When an InBi(100) slab (P4/nmm) (14.9 Å slab) is calculated with DFT (LDA) (remark: doubtful: it includes the strain energy of another functional's geometry), the E_surf is 0.56 J/m².

We ran PW91 on AuCuSn8 (C222) and found that its DOS within ~0.2 eV of EF is 0.447 states/eV per atom.

When an ordered Ta0.2Nb0.8N(001) slab (I4/m) (4.3 Å slab) is calculated with DFT-PBE, the WF is 3.01 eV.

When Mg2ZnCl6 (C2/m) is calculated with PET-OMat-S+D3(BJ) (machine-learned potential), the K0 is 26 GPa.

When HfSSe (P2/m) (-3% (100) biaxial strain ({0001} of the parent hexagonal lattice)) is calculated with PBE+D3(BJ), the a is 6.019 Å, the b lattice parameter is 3.548 Å and the cell parameter along the c axis is 6.130 Å.

We ran DFT-r2SCAN on an InAl2Sb3(11-20) slab (P3m1) (8.9 Å slab) and found that its E_vac − E_CBM is 3.96 eV.

When a (110) film of AlAs (about 14 Å thick, with Sb for the outermost As) is calculated with revTPSS, the ionization energy is 4.81 eV.

When a free-standing 2D crystal of Bi2Sb2SeTe5 (Pm) (thickness 1 layer) is calculated with PET-OMat-S+D3(BJ) (machine-learned potential), the energy of cleavage is 0.39 J/m².

When Si_Ga in ordered Ga0.5In0.5Sb (P3m1) (dopant: Si, 25%) is calculated with DFT (LDA), the a is 4.444 Å, the cell parameter along the c axis is 7.212 Å, the doped-site bond distance d_avg, averaged over the 4 nearest neighbours is 2.659 Å and the ΔV_atom/V_atom is 0.377 %.

When P_Sn (site 2 of 2) in Ge2Sn (P3m1) (substitution level 1/8) is calculated with DFT-PBE, the substitutional energy is 0.36 eV.

We ran DFT-HSE06 on Al substituting for Ga in InGaAs2 (P3m1) (under -1.5% of biaxial strain in the (0001) plane, 1 in 9) and found that its calculated largest Eg near the Fermi energy is 0.447 eV and its calculated E_LUMO − E_HOMO is 0.447 eV. In the lab, Ga0.5In0.5As (alloy, F-43m) shows a band gap of 0.72 eV (polycrystal, 300 K, direct, n = 5e16 to 2.5e18 cm-3, photoconductivity).

We ran PBE+D3(BJ) on a free-standing 2D crystal of MnBi2Se2Te2 (R-3m) (2-layer) and found that its largest single-site spin moment (m_max) is 4.271 μB.

When the (11-20) surface of Al2CO (P-6m2) (10.4 Å film) is calculated with DFT-PBE, the calculated Eg is 2.33 eV.

When a free-standing 2D crystal of rhombohedral GeSe (2-layer) is calculated with DFT-r2SCAN (remark: doubtful), the ionization energy is 4.66 eV. As measured, GeSe (orthorhombic (GeS-type, Pnma)) has an ionisation energy of 5.47 eV (photoemission).

We ran DFT-PBEsol on Ca2SiCO6 (R32) and found that its calculated largest Eg near the Fermi energy is 3.807 eV and its calculated E_LUMO − E_HOMO is 3.807 eV.

We ran DFT-PBE on the (11-20) surface of YAuGe (P63mc) (4.5 Å film) and found that its average distance from each atom to its closest neighbor is 2.776 Å, its distance between the top and bottom atomic planes of the slab is 2.528 Å and its minimum interatomic distance is 2.695 Å.